Computed values

At the r²SCAN+U level, Cu3In2GaO6 in No. 193 shows a formation energy of -1.5 eV per atom.
According to HSE06+D3, AgZn2AlSe4 in No. 82 has a formation energy of -0.7 eV per atom.
At the DFT-r2SCAN level, Ca2Pd2Sn in No. 15 shows a formation energy of -0.8 eV per atom.
According to r²SCAN+rVV10, Si2P2S in No. 36 has a formation energy of -0.3 eV per atom.
According to DFT-r2SCAN, RuP3 in Im-3 has a formation energy of -0.4 eV per atom.
At the DFT-r2SCAN level, LaCu3O4 in Pm-3n shows a formation energy of -1.6 eV per atom.
As measured, TaS2 (phase not stated) has a formation enthalpy of -354 kJ/mol (298.15 K). At the optB86b-vdW level, 4Hb-tantalum(IV) sulfide shows a formation energy of -1.1 eV per atom.
At the r²SCAN+rVV10 level, AgAlTe2 in P-4m2 shows a formation energy of -0.4 eV per atom.
Experiment gives TiTe2 (P-3m1) a formation enthalpy of -50.9 kcal/mol. At the r²SCAN+D4 level, CdI2-type titanium(IV) telluride shows a formation energy of -0.8 eV per atom.
According to DFT-r2SCAN, MgTi2ZnAl4 in No. 47 has a formation energy of -0.4 eV per atom.
According to DFT-r2SCAN, LiLa2Mg3 in R-3m has a formation energy of -0.1 eV per atom.
As measured, PbV2O6 (Pnma) has a formation enthalpy of -1842 kJ/mol (room-temperature solution calorimetry). According to r²SCAN+U, lead(II) metavanadate in No. 12 has a formation energy of -2.2 eV per atom.
According to DFT-r2SCAN, Ta3C2N in No. 194 has a formation energy of -0.9 eV per atom.
At the DFT-r2SCAN level, YBi7Ti6O24 in No. 1 shows a formation energy of -2.5 eV per atom.
In the lab, CsICl2 (R-3m) shows a formation enthalpy of -511 kJ/mol (powder, reaction calorimetry with aqueous silver nitrate). At the HSE06+D3 level, caesium dichloroiodide in No. 194 shows a formation energy of -1.2 eV per atom.
According to DFT-r2SCAN, Sc2AsS in I41/amd has a formation energy of -1.9 eV per atom.